DFT-PBEsol gives NiCuAl (Imm2) (on the lattice of PtCuAl) a total EPC strength λ of 0.362 and a mean free path of electrons at 300 K of 8.368 nm.
DFT (r2SCAN) predicts that Pt7Ga (Fm-3m) (on the lattice of Rh7Ga) has a total EPC strength λ of 0.388 and a mean free path of electrons at 300 K of 5.624 nm.
DFT (r2SCAN) predicts that ordered Ta0.5Nb0.5B2 (Pmmm) (1 + 1 superlattice) has a total EPC strength λ of 0.953 and a mean free path of electrons at 300 K of 5.988 nm.
DFT (r2SCAN) predicts that AuAg3In2 (Amm2) has a total EPC strength λ of 0.421 and a mean free path of electrons at 300 K of 12.78 nm.
DFT (r2SCAN) gives TiHf2NbC4 (Pmm2) (on the lattice of TiTa2NbC4) a total EPC strength λ of 0.397 and a mean free path of electrons at 300 K of 9.914 nm.
DFT (r2SCAN) predicts that Ti6PtGa (Pm-3) has a total EPC strength λ of 0.476 and a mean free path of electrons at 300 K of 2.305 nm.
DFT-PBEsol predicts that Ru2Cu (I4/mmm) (on the lattice of Ru2Pt) (remark: doubtful) has a total EPC strength λ of 0.396.
DFT (r2SCAN) gives Sr2AuGe (Amm2) (on the lattice of Sr2IrGe) a total EPC strength λ of 0.514 and a mean free path of electrons at 300 K of 3.999 nm.
DFT (r2SCAN) gives W2Ru5Ir (Amm2) a total EPC strength λ of 0.477 and a mean free path of electrons at 300 K of 6.188 nm.
DFT (r2SCAN) gives ZrGaInAl (Pmmm) a total EPC strength λ of 0.634 and a mean free path of electrons at 300 K of 6.437 nm.
DFT (r2SCAN) predicts that Nb2VCN2 (Cm) has a total EPC strength λ of 0.397 and a mean free path of electrons at 300 K of 4.070 nm.
DFT-PBEsol gives VIr3 (Pm-3m) a total EPC strength λ of 0.277 and a mean free path of electrons at 300 K of 10.54 nm.
DFT-PBEsol predicts that vacancy-ordered double perovskite Rb2WCl6 (remark: doubtful) has a total EPC strength λ of 0.185 and a mean free path of electrons at 300 K of 3.252 nm.
DFT (r2SCAN) gives W2Nb (Cmmm) a total EPC strength λ of 0.202 and a mean free path of electrons at 300 K of 22.19 nm.
DFT-PBEsol predicts that Ru2IrNi2Al5 (P4mm) (+1.5% uniaxial strain along [100]) has a total EPC strength λ of 0.264 and a mean free path of electrons at 300 K of 11.60 nm.
DFT (r2SCAN) gives CaLaN4 (C2) (on the lattice of SrLaN4) a total EPC strength λ of 0.550 and a mean free path of electrons at 300 K of 4.018 nm.
DFT-PBEsol gives TiNb2Mo (F-43m) a total EPC strength λ of 1.294 and a mean free path of electrons at 300 K of 2.176 nm. Measurements on TiNb2Mo (alloy, Im-3m) find an electron–phonon coupling constant of 0.55 (by McMillan's formula, McMillan formula from Tc and Debye temperature).
DFT-PBEsol predicts that MoGe (Cmcm) (on the lattice of MoSi) has a total EPC strength λ of 0.322 and a mean free path of electrons at 300 K of 6.718 nm.
DFT-PBEsol predicts that Ti2CGe MAX phase (P6_3/mmc) (+1.5% biaxial strain in the (10-10) plane, other dimensions held) has a total EPC strength λ of 0.352 and a mean free path of electrons at 300 K of 7.792 nm.
DFT (r2SCAN) gives SrCdIn (C2/m) a total EPC strength λ of 0.349 and a mean free path of electrons at 300 K of 8.093 nm.
DFT (r2SCAN) gives Au7Rh (Fm-3m) (on the lattice of Ir7Rh) a total EPC strength λ of 0.120 and a mean free path of electrons at 300 K of 29.63 nm.
DFT (r2SCAN) gives Ag3PdCu2Sn2 (Amm2) a total EPC strength λ of 0.594 and a mean free path of electrons at 300 K of 6.674 nm.
DFT (r2SCAN) gives TaSi (Immm) (remark: doubtful) a total EPC strength λ of 0.121 and a mean free path of electrons at 300 K of 23.81 nm.
DFT (r2SCAN) predicts that MgScInSi (Pmmm) (on the lattice of MgScInAl) has a total EPC strength λ of 0.582 and a mean free path of electrons at 300 K of 6.019 nm.
DFT-PBEsol predicts that ordered Ti0.5Hf0.5Si (Pmc2_1) has a total EPC strength λ of 0.131 and a mean free path of electrons at 300 K of 15.50 nm.
DFT (r2SCAN) gives TaV2Si6 (C222) (on the lattice of TaNb2Si6) a total EPC strength λ of 0.441 and a mean free path of electrons at 300 K of 4.252 nm.
DFT (r2SCAN) gives MgPtTe (F-43m) a total EPC strength λ of 0.226 and a mean free path of electrons at 300 K of 11.80 nm.
DFT-PBEsol gives TiMo2Sn (Ama2) (remark: doubtful) a total EPC strength λ of 0.315 and a mean free path of electrons at 300 K of 4.011 nm.
DFT (r2SCAN) predicts that ScRhCu4 (F-43m) has a total EPC strength λ of 0.298 and a mean free path of electrons at 300 K of 5.854 nm.
DFT-PBEsol predicts that Sc2ZnIn (Fm-3m) (on the lattice of Sc2ZnAl) has a total EPC strength λ of 0.166 and a mean free path of electrons at 300 K of 6.631 nm.
DFT (r2SCAN) gives TiAuZn2 (Fm-3m) a total EPC strength λ of 0.651 and a mean free path of electrons at 300 K of 2.780 nm.
DFT-PBEsol gives ordered Ti1.5Hf0.5CN (Cmmm) (on the lattice of Ti3NbC2N2) a total EPC strength λ of 0.479 and a mean free path of electrons at 300 K of 7.030 nm.